DFT-r2SCAN predicts that Sc3In2N5 (space group C2/m) (remark: doubtful: it includes the strain energy of another functional's geometry) has a formation energy of -1.24 eV/atom. MACE-MPA-0 (machine-learned potential) gives NbMnGe4 (space group C2/m) a formation energy of -0.10 eV/atom. DFT-PBEsol gives Al5PAs3Sb (space group Cm) a formation energy of -0.38 eV/atom. DFT-r2SCAN gives In2AlAsSb2 (space group Imm2) a formation energy of -0.30 eV/atom. DFT-PBEsol predicts that SrPbMgMoO6 (space group I-4) has a formation energy of -2.34 eV/atom. DFT (LDA) gives anti-rutile Ti2N (remark: doubtful: it includes the strain energy of another functional's geometry) a formation energy of -1.62 eV/atom. Experiment gives Ti2N (P42/mnm) a formation enthalpy of -397.4 kJ/mol (handbook value quoted as experimental). PET-OMAD-S (machine-learned potential) gives an isolated sheet of Sc2SeTe2 (space group R-3m) (1 ML) (remark: doubtful: it includes the strain energy of another functional's geometry) a formation energy of -1.34 eV/atom. LAK predicts that ordered AlP0.75Sb0.25 (space group Cm) (remark: doubtful: it includes the strain energy of another functional's geometry) has a formation energy of -0.56 eV/atom. DFT-r2SCAN predicts that Si5Ge2CSn2 (space group Imm2) (remark: doubtful: it includes the strain energy of another functional's geometry) has a formation energy of 0.32 eV/atom. vdW-DF2 predicts that NaTl (space group Pm-3m) (remark: doubtful: it includes the strain energy of another functional's geometry) has a formation energy of -0.14 eV/atom. Experimentally, NaTl (B32, Fd-3m) has a formation enthalpy of -37.6 kJ/mol, or -0.195 eV/atom. DFT (LDA) gives GaAl5P6 (space group Pmm2) a formation energy of -0.60 eV/atom. DFT-r2SCAN gives GeSb2Te4 (space group R3m) (remark: doubtful: it includes the strain energy of another functional's geometry) a formation energy of -0.09 eV/atom. As measured, GeSb2Te4 (layered tetradymite-like, R-3m) has a formation enthalpy of -79.14 kJ/mol (298 K, silver-saturated, extrapolated from 455-505 K, EMF of galvanic cells).